First-principles data

| Compound | Space group | System | Theory | Remark | Atomic volume [Å3/atom] | experiment |
|---|---|---|---|---|---|---|
| ordered ZnS<sub>0.8</sub>Se<sub>0.2</sub> | I-4 | - | Stillinger-Weber (force field) | - | 20.6 | - |
| ordered Mg<sub>0.5</sub>Hg<sub>0.5</sub>S | R3m | external pressure of 2 GPa | r2SCAN | - | 23.5 | - |
| magnesium vanadium germanide MgVGe | P4/nmm | - | PBEsol | - | 16.4 | - |
| GeRh<sub>2</sub>Sb | Pmc2<sub>1</sub> | - | r2SCAN | - | 17.0 | - |
| Cu<sub>2</sub>O<sub>6</sub>SiSn | Pmm2 | - | HISS | not the ground state | 12.6 | - |
| PbSb2O6-type CaSb2O6 | P-31m | -4.5% biaxial strain in the (0001) plane | PET-OMat-S+D3(BJ) (machine-learned potential) | - | 12.9 | unstrained CaSb2O6 (P-31m): volume 13.27 Å³/atom (294 K, diffraction) |
| Ga<sub>2</sub>MgS<sub>2</sub>Te<sub>2</sub> | C2 | - | PET-OMAD-S+D3(BJ) (machine-learned potential) | - | 25.1 | - |
| ordered Ta<sub>0.5</sub>Nb<sub>0.5</sub>Mo<sub>3</sub> | Amm2 | - | r2SCAN | - | 16.1 | - |
| AgBHg<sub>2</sub>Se<sub>4</sub> | I-4 | - | MACE-MPA-0 (machine-learned potential) | - | 25.1 | - |
| NbNi<sub>4</sub>Al<sub>5</sub> intermetallic | P4/mmm | - | BEEF-vdW | - | 13.1 | - |
| TaNi5 | Cmmm | -0.75% biaxial strain in the (001) plane | HSE06 | - | 11.4 | - |
| CoPt2Ni | C2/m | - | HSE06 | - | 13.9 | - |
| Ta<sub>2</sub>V<sub>3</sub>Cr intermetallic | R-3m | - | HSE12s | - | 14.4 | - |
| 33R-SiC | R3m | +3% biaxial strain in the (0001) plane | SG4 | - | 10.8 | unstrained SiC (P3m1): volume 10.34 Å³/atom (diffraction) |
| zirconium manganese cobalt germanide ZrMnCoGe | F-43m | - | SevenNet-0 (machine-learned potential) | - | 14.2 | - |
| W<sub>6</sub>MoSn intermetallic | Pm-3 | - | r²SCAN+SOC | - | 16.5 | - |
| PtNi2Ga | P4/mmm | - | PET-OMat-S (machine-learned potential) | - | 12.8 | - |
| TaAgAl intermetallic | Imma | - | r²SCAN+D3(BJ) | - | 16.0 | - |
| BrCdHO | P6<sub>3</sub>mc | ε<sub>biax</sub> = +3% in the (0001) plane | vdW-DF2 | - | 18.6 | - |
| Al3GaSb2Bi2 | Fmm2 | -3% uniaxial strain along [010] | CAM-B3LYP+SOC | - | 29.9 | - |
| tantalum sulfide TaS<sub>2</sub> | R-3m | ε<sub>biax</sub> = -1.6% in the (0001) plane | LDA | - | 18.0 | unstrained TaS2 (Fmm2): volume 35.06 Å³/atom (diffraction) |
| barium tin sulfide BaSn<sub>2</sub>S<sub>3</sub> | P-3m1 | - | PET-MAD-S 1.6 (machine-learned potential) | - | 27.4 | BaSn2S3 (P21/m): volume 26.70 Å³/atom (diffraction) |
| wurtzite InP | P6<sub>3</sub>mc | -0.8% uniaxial deformation along [11-20] | MACE-MPA-0 (machine-learned potential) | - | 26.6 | unstrained InP (F-43m): volume 25.03 Å³/atom (diffraction) |
| lithium iron chloride LiFeCl<sub>4</sub> | Cmmm | - | PBEsol | doubtful: it relaxed to a cell whose proportions differ from the given one's by over 8% | 20.3 | - |
| calcium rhodium aluminum silicide CaRhAl<sub>4</sub>Si<sub>2</sub> | P4/mmm | - | LDA | - | 17.2 | - |
| BeCd3S2Se2 | R3m | - | r2SCAN | - | 24.1 | - |
| LaAg<sub>4</sub>Zn intermetallic | Cmmm | - | HSE06 | - | 21.1 | - |
| WRu2Ni | P4/mmm | +2% uniaxial strain along [001] | r2SCAN | - | 13.4 | - |
| magnesium mercury zinc telluride MgHg<sub>3</sub>ZnTe<sub>5</sub> | R3m | external pressure of 1.5 GPa | r2SCAN | - | 32.6 | - |
| C49 HfSi<sub>2</sub> | - | external pressure of 8 GPa | AM05 | - | 15.0 | HfSi2 (Cmcm) at ambient pressure: volume 16.23 Å³/atom (diffraction) |
| KTlCu4Nb2S8 | Pm | - | PBEsol | - | 22.5 | - |
| GeSi<sub>3</sub>Ti<sub>4</sub>Y<sub>4</sub> | I4mm | - | r2SCAN | - | 20.7 | - |